DFT results

compound & space group & case & functional & remark & result & measured \\
\hline
CsCl-type CuPd & - & - & r²SCAN & - & total EPC strength λ 0.097; electron mean free path at room temperature 34.83 nm & - \\
C54 TiSi2 & Fddd & - & PBEsol & - & electronic density of states near the Fermi level (within about 0.2 eV) 0.370 states/eV per atom; GH 122.0 GPa; VRH-averaged elastic modulus E 289.4 GPa; ν_VRH 0.185; isotropic aggregate VP 8.699 km/s; polycrystalline shear wave velocity 5.405 km/s & shear modulus 115 GPa, Young's modulus 278.1 GPa (single crystal, Hill average of Nakamura's measured elastic constants), Poisson's ratio 0.24, longitudinal speed of sound 8.629 km/s (single crystal, Hill average of Nakamura's measured single-crystal elastic constants), transverse speed of sound 5.345 km/s (single crystal, Hill average of Nakamura's measured single-crystal elastic constants) \\
PdPtGe & I-4m2 & - & rVV10 & - & volume per atom 17.6 A^3/atom & - \\
rock salt caesium chloride & Fm-3m & - & PET-OMAD-S (machine-learned potential) & - & GH 6.57 GPa; VRH-averaged elastic modulus E 17.13 GPa; C11 33.14 GPa; C12 5.32 GPa; C44 3.76 GPa; ν_VRH 0.304 & CsCl (Pm-3m): shear modulus 10 GPa; CsCl (cubic, Pm-3m): Young's modulus 25 GPa (293 K, polycrystal average from single-crystal data), Poisson's ratio 0.27 (polycrystal, 293 K) \\
ordered Mg0.75Zn0.25Te & P-43m & - & r²SCAN+D3(BJ) & doubtful: it includes the strain energy of another functional's geometry & formation energy per atom -0.89 eV per atom & - \\
ZrSiO4 & I41/amd & - & PET-MAD-S 1.6+D3(BJ) (machine-learned potential) & - & mean phonon thermal conductivity κph at a temperature of 300 K 23.42 W m-1 K-1; 300 K lattice thermal conductivity (LTC) transverse to the c axis 20.66 W m-1 K-1; lattice thermal conductivity parallel to c (300 K) 28.95 W m-1 K-1; directionally averaged lattice thermal conductivity at room temperature without isotope scattering 24.00 W m-1 K-1 & thermal conductivity 5.02 W/(m K) (zircon, ceramic, 298 K), thermal conductivity 0.0401 W/(cm K) (zircon, single crystal, in the basal plane, 318.7 K, natural crystal with some impurity), thermal conductivity 4.8 W/(m K) (zircon, along c, 298 K) \\
InGaAlP3 & P3m1 & +0.8% uniaxial strain along [0001] & LDA & - & calculated smallest direct gap 1.098 eV & - \\
ordered AlP0.5Sb0.5 & P-4m2 & +2.4% uniaxial strain along [110], other dimensions held & GW (G0W0 from PBE) & - & calculated electronic band gap 1.16 eV & - \\
aluminum gallium nitride Al2GaN3 & I4/mmm & - & PBEsol & - & static k value 24.3 & - \\
purple plague (gold dialuminide) & Fm-3m & +2% biaxial strain in the (001) plane & r²SCAN & - & in-plane ρλ product 10.14 10⁻¹⁶ Ω m²; ρ × λ parallel to the c axis 10.92 10⁻¹⁶ Ω m²; strain energy per atom 5.910 meV atom⁻¹; average in-plane stress (σxx + σyy)/2 (tensile > 0) 2.662 GPa & - \\
CsCl-type cobalt monoaluminide & - & +2.25% uniaxial strain along [110] & SevenNet-l3i5 (machine-learned potential) & without LO-TO splitting & maximum zone-center phonon frequency (no LO-TO splitting) 314 1/cm & - \\
lanthanum gold germanide LaAuGe & P63mc & +1.5% biaxial strain in the (0001) plane & r²SCAN & - & volume per atom 24.2 A^3/atom & unstrained LaAuGe (P63mc): volume 23.45 Å³/atom (diffraction) \\
BiIn2 & Fm-3m & - & PBEsol & - & calculated electronic band gap 0.00 eV & - \\
SrCAs2 & R-3m & - & PBEsol & - & harmonic average of the effective mass of holes over crystal directions 0.181 m_e; C11 28.45 GPa; C12 23.83 GPa; C13 22.04 GPa; C33 41.73 GPa & - \\
Al3P2As & I-4m2 & on the lattice of Ga3P2As & HSE06@PBE & - & calculated electronic band gap 2.14 eV & - \\
strontium aluminum silicide SrAlSi & P-6m2 & - & r²SCAN & - & e-ph resistivity at room temperature (I ∥ ab) 43.39 μΩ-cm; phonon resistivity ρph parallel to c at room temperature 117.3 μΩ-cm; total EPC strength λ 0.808; electron mean free path at room temperature 3.823 nm & - \\
TaNbCN & Pmm2 & - & MACE-MPA-0 (machine-learned potential) & - & lowest zone-center optical phonon frequency (negative if imaginary) 121.8 1/cm & - \\
otavite (CdCO3) & R-3c & at 3 GPa & PBEsol & without LO-TO splitting & maximum zone-center phonon frequency (no LO-TO splitting) 1407 1/cm & CdCO3 (R-3c) at ambient pressure: highest zone-centre phonon 1393 cm⁻¹ (powder, Raman at ambient conditions) \\
rock salt barium monosulfide & Fm-3m & +1% biaxial strain in the (001) plane, other dimensions held & PBEsol & - & harmonic average of the effective mass of holes over crystal directions 0.555 m_e; strain energy per atom 2.141 meV atom⁻¹; average in-plane stress (σxx + σyy)/2 (tensile > 0) 1.139 GPa & - \\
Pt-Cu-Al compound PtCuAl2 & P3m1 & - & PET-MAD-S 1.6 (machine-learned potential) & - & lowest zone-center optical phonon frequency (negative if imaginary) 88.19 1/cm & - \\
hawleyite (cadmium(II) sulfide) & - & -2.25% biaxial strain in the (111) plane, other dimensions held & PET-MAD-S 1.6 (machine-learned potential) & - & strain energy per atom 10.88 meV atom⁻¹; average in-plane stress (σxx + σyy)/2 (tensile > 0) -3.216 GPa & - \\
rock salt barium monotelluride & - & -2% biaxial strain in the (001) plane & r²SCAN & - & harmonic average of the effective mass of holes over crystal directions 0.416 m_e; strain energy per atom 9.791 meV atom⁻¹; average in-plane stress (σxx + σyy)/2 (tensile > 0) -1.829 GPa & - \\
HfTiGe2Si2 & F222 & - & PBEsol & - & cell parameter a 4.993 Å; lattice constant b 8.541 Å; c-axis length 8.787 Å; ρ_calc 7.582 g/cm^3; mean nearest-neighbor separation 2.615 Å & - \\
anatase TiO2 & I41/amd & at 5 GPa & LDA & - & calculated smallest direct gap 2.398 eV & TiO2 (anatase, I41/amd) at ambient pressure: smallest direct gap 3.5 eV \\